Calculated properties

Compound  Symmetry  Case  Method  Remark  Result  measured
TiSi3O8  P2/m, #10  biaxially strained by +0.5% in the (001) plane  r2SCAN  -  longest distance from O to its first shell of neighbours 1.992 Å; strain normal to the (001) plane -0.474 %  -
Mn4GaSn3  R3  -  PBEsol  -  density of states within about 0.2 eV of the Fermi level 0.603 states/eV per atom; spin polarisation near the Fermi level -57.85 %; largest spin moment on one atom 2.444 μB  -
Pt3Pd4Ge4  P3m1  -  PET-OMat-S (machine-learned potential)  -  volume 17 Å³ per atom  -
rock-salt barium sulfide  -  biaxially strained by +0.8% in the (111) plane  TASK  -  theoretical band gap 3.6 eV  unstrained BaS (rock salt, Fm-3m): band gap 3.78 eV (indirect)
Mn3Al2Si  Cmmm, #65  -  HSE06  -  theoretical band gap 0.0 eV  -
InBAs2  P3m1, #156  -  r2SCAN  -  formation energy 0.2 eV per atom  -
ZrGeSi2O8  P3, #143  -  r2SCAN  -  volume 19 Å³ per atom  -
Zr6NiSe2  P-62m, #189  -  r2SCAN  -  formation energy -0.8 eV per atom  -
niobium disilicide (NbSi2)  Cmcm, #63  -  r2SCAN+rVV10  -  volume 15 Å³ per atom  NbSi2 (P6222): volume 14.60 Å³/atom (diffraction)
Ga2AlAs3  I-4m2, #119  biaxially strained by -1.2% in the (001) plane  GW (G₀W₀@PBE)  -  theoretical band gap 1.8 eV  -
RhC6N6H3  P-31m  +1.2% biaxial strain in the (0001) plane  rVV10  doubtful: it relaxed to a cell whose proportions differ from the given one's by over 8%  theoretical band gap 5.1 eV  -
WMn4  I4/m, #87  -  BEEF-vdW  -  net magnetic moment 1.0 μB per atom  -
Hf5AlRh4  P4/mmm  at 6 GPa  r2SCAN  -  density of states within about 0.2 eV of the Fermi level 0.730 states/eV per atom  -
V3Cr4Si  Pmmm, #47  -  PBEsol  -  theoretical band gap 0.0 eV  -
TaNiGe  P4/nmm, #129  -  MS-PBEl  doubtful: it includes the strain energy of another functional's geometry  formation energy -0.4 eV per atom  -
C4H10NO5Re  Pca2_1, #29  under 1 GPa pressure  HSE06+D3  doubtful  hole mass (harmonic mean over directions) 8.778 m_e  -
Au3NbTe4  P-42m, #111  -  PBEsol+DMFT  -  largest lasting moment of a d shell in the paramagnet 0.085 μB; largest instantaneous moment of a d shell 1.761 μB; mass enhancement of the quasiparticles 1.053  -
cubic double perovskite Ba2BiTaO6  -  under 2.5 GPa pressure  r2SCAN  -  mean electron effective mass 0.81 electron masses  -
BaSrAg2P2  P-3m1  -  LDA  -  elastic constant C44 40.54 GPa; Poisson's ratio (Hill average) 0.243; longitudinal speed of sound in a polycrystal 4.637 km/s; transverse speed of sound in a polycrystal 2.700 km/s; elastic Debye temperature 313.1 K  -
Cs2RbRuF6  I4/m, #87  -  PET-OMat-S (machine-learned potential)  -  shear modulus (Hill average) 5.53 GPa; Young's modulus (Hill average) 15.70 GPa; elastic constant C11 43.77 GPa; elastic constant C12 33.24 GPa; elastic constant C13 19.65 GPa; elastic constant C33 60.37 GPa  -
CsKUBr6  F-43m  +1.5% biaxial strain in the (111) plane, other dimensions held  r2SCAN  -  net magnetic moment 0.2 μB per atom  -
Ca4Zn2N2BiSb  P4/mmm  P4/mmm order with 0% unlike pairs  LDA  doubtful: it includes the strain energy of another functional's geometry  energy relative to the I4/mmm order -1.271 meV/atom  -
Sr2LuBiO6  C2/m, #12  biaxially strained by +0.8% in the (010) plane  HSE06  -  theoretical smallest direct gap 3.856 eV; energy relative to the unstrained cell 1.365 meV/atom; mean in-plane stress, positive in tension 2.173 GPa  -
FeO2I  C2/m, #12  -  SOGGA  -  net magnetic moment 0.0 μB per atom  -
BaFe3O4  Cmmm, #65  -  PBEsol  -  theoretical band gap 0.0 eV  -
Co2Ni2GeSi  P4mm, #99  -  HSE06  -  net magnetic moment 0.6 μB per atom  -
Y2CoIr2Pd  C2/m, #12  -  MACE-MPA-0 (machine-learned potential)  not the ground state  bulk modulus 135 GPa  -
HfSeTe  I2_12_12_1, #24  -  MS2  -  theoretical band gap 1.5 eV  -
In2ScAlO6  C2/m, #12  -  HSE06  -  mean distance from the In site to its 5 nearest neighbours 2.173 Å  -
Cs4IrS4  C2/m  +3% uniaxial strain along [100]  optB88-vdW  not the ground state  largest spin moment on one atom 1.368 μB  -
C13H9BrN2O2Te  P2_1/c, #14  -  rVV10  doubtful: the result may have an error that comes from the set-up or the analysis  mean electron effective mass 4.81 electron masses  -
antimony oxybromide (SbOBr)  P4/nmm, #129  biaxially strained by +1.5% in the (001) plane  LDA (VWN)  -  theoretical smallest direct gap 1.888 eV  -